Simulation summary

HfAuAg (space group P4/mmm) / HSE06 hybrid DFT (remark: doubtful: it includes the strain energy of another functional's geometry) / formation energy: -0.28 eV per atom
Co3CuAl2 (space group P4mm), V_Al^0 (next to 4 Al, 6 Co and 4 Cu), 24-atom cell / DFT (PBEsol) / mean outward shift of the defect site's first shell of neighbours: -0.048 Å / largest shift of a host atom: 0.166 Å
Sc4ZrCu (space group P4/mmm), V_Sc^0 (12-fold site), 24-atom cell / r²SCAN+rVV10 / density of states within about 0.4 eV of the Fermi level: 1.211 states/eV per atom
TaCuGaAl (space group Pmmm), Ga_Cu^0, 32-atom cell, from the pure elements / r2SCAN meta-GGA / formation energy: 0.33 eV
Sc3Se2S (100) surface (space group Immm), 7.5 Å film / SevenNet-0 (machine-learned potential) / surface energy: 0.76 J/m²
SrBe2P2 (space group I4/mmm), (101) surface, 10.5 Å film / DFT-LDA / calculated smallest direct gap: 0.785 eV
GaAl5P3As3 (space group Pm), V_P^0 (site 2 of 3), 24-atom cell, from the pure elements / TM (remark: doubtful: it includes the strain energy of another functional's geometry) / formation energy: 4.01 eV
Ta2Al3 (space group Fdd2), (100) surface, 4.6 Å film / r²SCAN+SOC / calculated band gap: 0.00 eV
YCuSi3 (space group P2/m) / r2SCAN meta-GGA / shortest distance between two atoms: 2.301 Å
Mg4Pd2Sn5 (space group P2/m), V_Sn^0 (site 2 of 3), 33-atom cell, from the pure elements / AM05 (remark: doubtful: it includes the strain energy of another functional's geometry) / formation energy: 0.88 eV
Na3ErCl6 (space group P2_1/c) / HISS / largest spin moment on one atom: 2.986 μB
MnCoGe (space group P63/mmc), (10-10) surface, 7.0 Å film / DFT (PBEsol) / surface energy: 2.15 J/m²
Ga3B5N4As4 (space group Cm), As_Ga^0 (next to 1 N), 32-atom cell / r2SCAN meta-GGA (remark: doubtful: the result may have an error that comes from the set-up or the analysis) / mean outward shift of the defect site's first shell of neighbours: -0.201 Å
SrCuO2, (100)-oriented slab, about 9 Å thick, with Zn for the outermost Cu / DFT (PBEsol) / net magnetic moment: 0.02 μB per atom
YAgAl (10-10) surface (space group P-62m), 6.2 Å film / HSE06 hybrid DFT (remark: doubtful: it includes the strain energy of another functional's geometry) / surface energy: 1.35 J/m²
Sr3Ir2Ga4 (space group C2/m) / PET-OMat-S (machine-learned potential) / lowest optical phonon at the zone centre (negative if imaginary): 46.76 cm⁻¹
BaBiS2F (100) surface (space group P4/nmm), 8.4 Å film / HISS+SOC / electron affinity: 4.03 eV
TaNbW6 (space group Cmmm), Ta_Nb^0, 32-atom cell / r2SCAN meta-GGA / mean outward shift of the defect site's first shell of neighbours: 0.002 Å / largest shift of a host atom: 0.006 Å
Sc4BBrCl4 (space group C2/m), V_Sc^0 (next to 1 B and 5 Cl), 30-atom cell / HISS / density of states within about 0.4 eV of the Fermi level: 0.198 states/eV per atom
Ag3NO3Se (space group R3c), Bi_Ag, 1 in 12 / DFT (PBEsol) / substitution energy: 0.31 eV
Ti2CrCo (space group P4/mmm) / HSE06 hybrid DFT / density of states within about 0.2 eV of the Fermi level: 0.609 states/eV per atom / mean Fermi velocity: 3.986 10⁵ m/s
RaSr2S3 (space group P-3m1), Sr_Ra^0, 24-atom cell, from the pure elements / PET-MAD-S 1.6+D3(BJ) (machine-learned potential) / formation energy: -0.41 eV
C2BiO3 (space group C2/m), V_C^0, 36-atom cell, from the pure elements / PBEsol+D3(BJ) (remark: doubtful: it includes the strain energy of another functional's geometry) / formation energy: 0.72 eV
La2Sc3 (space group R-3m), (11-20) surface, 3.4 Å film / r²SCAN+SOC / density of states within about 0.2 eV of the Fermi level: 2.714 states/eV per atom
MgTl2Cl4 (space group C2/m) / DFT (PBEsol) (remark: without LO-TO splitting) / highest zone-center phonon frequency: 282 cm⁻¹
Ta2Mo3S10 (space group Cm), sheet, 2 layers / HISS / work function: 6.31 eV
Ti2Te (110) surface (space group I4/mmm), 12.3 Å film / mBEEF / density of states within about 0.2 eV of the Fermi level: 1.139 states/eV per atom
ZrHgS2 (space group R-3m) / HSE12s / calculated band gap: 0.36 eV
Mg3CdZn4S8 (space group P3m1), V_Mg^0 (site 2 of 3), 64-atom cell / r²SCAN+D4 (remark: doubtful: the moment doesn't fit the electron count, so bands are partly filled on this k-mesh) / net spin moment of the cell: 1.661 μB / largest spin moment on one atom: 0.365 μB
monoclinic ScOF (space group P2_1/c) / PET-OMat-S (machine-learned potential) / volume: 11.8 Å³ per atom [measured: volume 11.46 Å³/atom (diffraction)]
Te2O3Cl2 (space group P-1) / r²SCAN+D3(BJ) / formation energy: -1.01 eV per atom
VNi2Al (space group Fm-3m), Cu substituting for Ni, 1 in 16 / r²SCAN+rVV10 / substitution energy: 0.59 eV